DFT-PBEsol gives Mg3FeO4 [Cmmm] (remark: not the ground state) a net magnetic moment of 0.00 μB per atom.
N12 predicts that TaMo3Ru10Co2 [I4/mmm] (at 10 GPa) has a density of states within about 0.4 eV of the Fermi level of 0.978 states/eV per atom.
PET-OMAD-S (machine-learned potential) predicts that cubic ScN (biaxially strained by -0.75% in the (110) plane) has an energy relative to the unstrained cell of 1.860 meV/atom and a mean in-plane stress, positive in tension of -3.541 GPa.
DFT-PBEsol predicts that Fe7InCN [P4_2/mmc, no. 131] has a calculated band gap of 0.00 eV.
r2SCAN+rVV10 predicts that Sn2SiSSe5 [P3m1, no. 156] has a mean electron effective mass of 0.50 electron masses.
MS1 gives MgHgSn2O6 [R3, no. 146] a formation energy of -1.65 eV per atom.
MACE-MPA-0 (machine-learned potential) gives IrCo3 [Imm2, no. 44] (biaxially strained by +0.8% in the (001) plane) a volume of 12.1 Å³ per atom.
DFT-r2SCAN gives Ag3AuCd2O8 [P-1, no. 2] (biaxially strained by -3.6% in the (010) plane) a calculated smallest direct gap of 1.003 eV.
r2SCAN+D3(BJ) gives C9H3BCl4F2N2 [P-1] (at 3 GPa) a lattice constant a of 7.564 Å, a lattice constant b of 7.053 Å, a lattice constant c of 10.91 Å, a density of 2.257 g/cm³, a mean distance to the nearest neighbour of 1.347 Å and a shortest distance from N to its first shell of neighbours of 1.336 Å. Experimentally, C9H3BCl4F2N2 (P-1) has a = 7.629, b = 8.181, c = 11.203 Å (single crystal, 90 K, single-crystal X-ray diffraction, on the paper's own axes).
BEEF-vdW predicts that MnRh2Ge4 [P4/mmm] has a volume of 15.4 Å³ per atom.
SG4 gives Y3B [R-3m, no. 166] a calculated band gap of 0.00 eV.
DFT-HSE06 gives Mg5VO6 [C2/m, no. 12] (remark: doubtful: it includes the strain energy of another functional's geometry) a formation energy of -2.79 eV per atom.
optPBE-vdW predicts that Ba5Sn [P4/mmm] (on the lattice of Ba5Ga) (remark: doubtful) has a density of states within about 0.2 eV of the Fermi level of 1.462 states/eV per atom.
DFT (LDA) predicts that BeCd2Se2Te [P3m1, no. 156] (lattice parameters set to BeZn2Se2Te values) has a hole mass (harmonic mean over directions) of 0.246 m_e.
MGGAC predicts that HfAl2F8 [C2/m, no. 12] (lattice parameters set to HfGa2F8 values) has a hole mass (harmonic mean over directions) of 1.987 m_e.
DFT-r2SCAN gives Ta2Cd [I4/mmm] (remark: doubtful: differences from other cells or methods may come from unequal k-meshes, smearings or other settings) an elastic constant C11 of 181.6 GPa, an elastic constant C12 of 189.7 GPa, an elastic constant C13 of 108.2 GPa, an elastic constant C33 of 179.9 GPa and an elastic constant C44 of 103.9 GPa.
GW (G₀W₀@HSE06) predicts that RbMnSb [P4/nmm, no. 129] has a calculated smallest direct gap of 1.603 eV.
DFT-r2SCAN predicts that Ag2SnBiTe4 [Imma, no. 74] (Imma ordering, 46% unlike pairs) has a density of 7.624 g/cm³, a mean distance to the nearest neighbour of 3.024 Å, a lattice constant a of 8.643 Å, a lattice constant b of 8.663 Å and a lattice constant c of 12.26 Å.
PET-MAD-S 1.6 (machine-learned potential) predicts that AuS [P2_1/c, no. 14] has a shear modulus (Hill average) of 20.85 GPa, a Young's modulus (Hill average) of 54.31 GPa, a Poisson's ratio (Hill average) of 0.303, a longitudinal speed of sound in a polycrystal of 2.843 km/s, a transverse speed of sound in a polycrystal of 1.512 km/s and an elastic Debye temperature of 182.8 K.
PET-OMAD-S+D3(BJ) (machine-learned potential) gives Li2SnS2Se [Cmc2_1, no. 36] a lowest optical phonon at the zone centre (negative if imaginary) of 45.93 cm⁻¹.
DFT-PBEsol predicts that Cs2SCl2Br4 [I4/mmm] has a formation energy of -1.08 eV per atom.
MS1 predicts that Sr2PbSnO [P4/mmm, no. 123] has a volume of 26.7 Å³ per atom.
PET-OMAD-S (machine-learned potential) gives Rb2CdGeSe4 [I-4, no. 82] ([100]–[001] shear strain: +1.5%) an energy relative to the unstrained cell of 0.147 meV/atom and a shear stress of 0.108 GPa.
PET-OMAD-S (machine-learned potential) predicts that Ta4Mo3 [R3m, no. 160] has a lowest optical phonon at the zone centre (negative if imaginary) of 106.1 cm⁻¹.